First-principles data

PET-OMat-S (machine-learned potential) predicts that Rb2ZrClI3Br2 [Cm] (+2% uniaxial strain along [001]) has a mean atomic volume of 42.4 Å3/atom.
PET-OMat-S (machine-learned potential) gives MgZn2S2Se [P3m1] a softest optical mode frequency at q = 0 (negative if unstable) of 52.53 cm^-1, a Tr(κL)/3 at 300 K of 12.12 W/mK, a basal-plane (⊥ c) lattice thermal conductivity at T = 300 K of 13.48 W/mK, a lattice thermal conductivity κL along c at 300 K of 9.379 W/mK and an average lattice thermal conductivity of the isotopically pure crystal at 300 K of 12.68 W/mK.
HSE12 gives Au6BSn2 [Fm-3m] a calculated E_gap of 0.00 eV.
r2SCAN gives wurtzite ZnTe [P63mc] (+1.2% biaxial strain in the (10-10) plane) a c lattice constant of 7.186 Å, a crystal density of 5.519 g/cc, an average nearest-neighbor distance ⟨dNN⟩ of 2.651 Å, a d_min(Zn–first shell) of 2.651 Å, a maximum first-shell bond length around zinc of 2.674 Å and a perpendicular strain ε⊥ along the (10-10) normal of -0.841 %. In experiments on unstrained ZnTe (sphalerite type, F-43m), the density is 5.641 g/cm³ (298 K, X-ray diffraction). In experiments on unstrained ZnTe (wurtzite, P63mc), a = 4.31, c = 7.09 Å (298 K).
r2SCAN+D3(BJ)-ATM gives calcium hexafluorotitanate (CaTiF6) [Fm-3m] a softest optical mode frequency at q = 0 (negative if unstable) of -28.25 cm^-1, an average electronic part of the relative permittivity of 2.054, a n_avg (long-wavelength limit, mean over directions) of 1.433 and a ne − no of 0.000.
HSEsol+SOC gives Cd4STe3 [I-42m] a mh* (harmonic average over directions) of 0.205 mₑ.
HSE06 gives Rb2K2BeP2 (rubidium potassium beryllium phosphide) [R3m] a calculated E_gap of 1.66 eV.
PBEsol predicts that AuPd [I41/amd] has a mean atomic volume of 15.7 Å3/atom.
MACE-MPA-0 (machine-learned potential) predicts that CdMg4O5 [I-4m2] has a stiffness matrix element C44 of 58.78 GPa, a Poisson's ratio (Hill) of 0.331, a longitudinal wave velocity of the polycrystalline aggregate of 6.511 km s⁻¹, a transverse sound velocity vt of the polycrystalline aggregate of 3.276 km s⁻¹ and a Debye temperature from elastic wave velocities of 464.7 K.
MACE-MPA-0 (machine-learned potential) predicts that Zr4N2TeSe [P-6m2] (remark: without LO-TO splitting) has a highest-frequency Γ mode without LO–TO splitting of 453 cm^-1.
PBEsol gives Zn6TiO8 (zinc titanium oxide) [Fm-3m] (uniaxial strain ∥ [111]: -1.5%) a mean atomic volume of 10.2 Å3/atom.
LDA predicts that SrMg2AsP [P3m1] ((3+3) SL) (remark: doubtful: it includes the strain energy of another functional's geometry) has a formation enthalpy of -1.00 eV atom⁻¹.
GW (G0W0 from r2SCAN) gives Li2ScTlS2Se2 [P1] (-2.25% uniaxial strain along [010]) a calculated direct band gap of 3.326 eV.
r2SCAN gives intermetallic Mg2Sc2Cu [I4/mmm] (uniaxial strain ∥ [100]: -0.5%) a mean atomic volume of 20.7 Å3/atom.
PET-OMAD-S (machine-learned potential) predicts that ScAl5N6 [P3m1] (+3% biaxial strain in the (0001) plane) has a mean atomic volume of 11.4 Å3/atom.
HSE06 predicts that AgBiSF2 [Cmcm] has a calculated direct band gap of 3.698 eV.
HSE06 predicts that intermetallic Nb2MoAu2 [I4/mmm] (remark: without LO-TO splitting) has a highest-frequency Γ mode without LO–TO splitting of 260 cm^-1.
r2SCAN gives Cd6S5Se [C2/m] a crystal density of 6.102 g/cc, an average nearest-neighbor distance ⟨dNN⟩ of 2.708 Å, a unit-cell parameter a of 6.729 Å, a b of 11.65 Å, a c lattice constant of 6.726 Å and a cell angle beta (conventional cell) of 109.5 degrees.
HSE06 gives NiIn2 [Fm-3m] a max. Γ phonon freq. (computed cell) of 192.3 cm^-1.
PBEsol predicts that CdZn2S3 (cadmium zinc sulfide) [P3m1] (+2.4% biaxial (11-20) strain at constant perpendicular cell length) has a me* of 0.14 mₑ.
PBEsol gives BAl4Sb3As2 [R3m] (remark: without LO-TO splitting) a highest-frequency Γ mode without LO–TO splitting of 588 cm^-1.
PET-OMat-S (machine-learned potential) predicts that kesterite CZTS has a mean atomic volume of 20.3 Å3/atom. Experimentally, it has a volume of 20.02 Å³/atom (293 K, diffraction).
HSEsol predicts that Al5AsSb4 [Imm2] has a calculated direct band gap of 1.522 eV.
PBEsol gives La4In4SeS [C2/m] a bulk modulus B0 of 64 GPa.
PBEsol gives half-Heusler HfPtGe a softest optical mode frequency at q = 0 (negative if unstable) of 173.0 cm^-1, an average electronic part of the relative permittivity of 16.85, a Tr(κL)/3 at 300 K of 18.50 W/mK, an average lattice thermal conductivity of the isotopically pure crystal at 300 K of 19.03 W/mK, a n_avg (long-wavelength limit, mean over directions) of 4.105 and a ne − no of 0.000.
PET-OMAD-S (machine-learned potential) gives intermetallic MgIr2Ga [P4/mmm] (remark: without LO-TO splitting) a highest-frequency Γ mode without LO–TO splitting of 354 cm^-1.
r2SCAN gives Cd5HgZn2Te8 [P3m1] a softest optical mode frequency at q = 0 (negative if unstable) of 14.51 cm^-1, a Tr(κL)/3 at 300 K of 1.855 W/mK, a basal-plane (⊥ c) lattice thermal conductivity at T = 300 K of 2.039 W/mK, a lattice thermal conductivity κL along c at 300 K of 1.488 W/mK and an average lattice thermal conductivity of the isotopically pure crystal at 300 K of 1.878 W/mK.
PBEsol gives CdAg2TiS4 (cadmium silver titanium sulfide) [I-4] a Debye temperature from elastic wave velocities of 190.7 K.
PBEsol predicts that MgPSe [Pmn21] has a bulk modulus B0 of 56 GPa.
N12 gives double perovskite Ba2ScSbO6 ((001) plane strained biaxially by +0.75%) a mean atomic volume of 13.7 Å3/atom.
LDA gives Hg4SSeTe2 [Amm2] a mean atomic volume of 30.0 Å3/atom.
HSE06+BSE predicts that LiLuC2O6 [R-3] (remark: doubtful) has an Eb^exc of the direct-exciton ground state of 2.577 eV, a first bright exciton energy EX of 5.385 eV and a refractive index at 589 nm including excitonic effects of 1.819.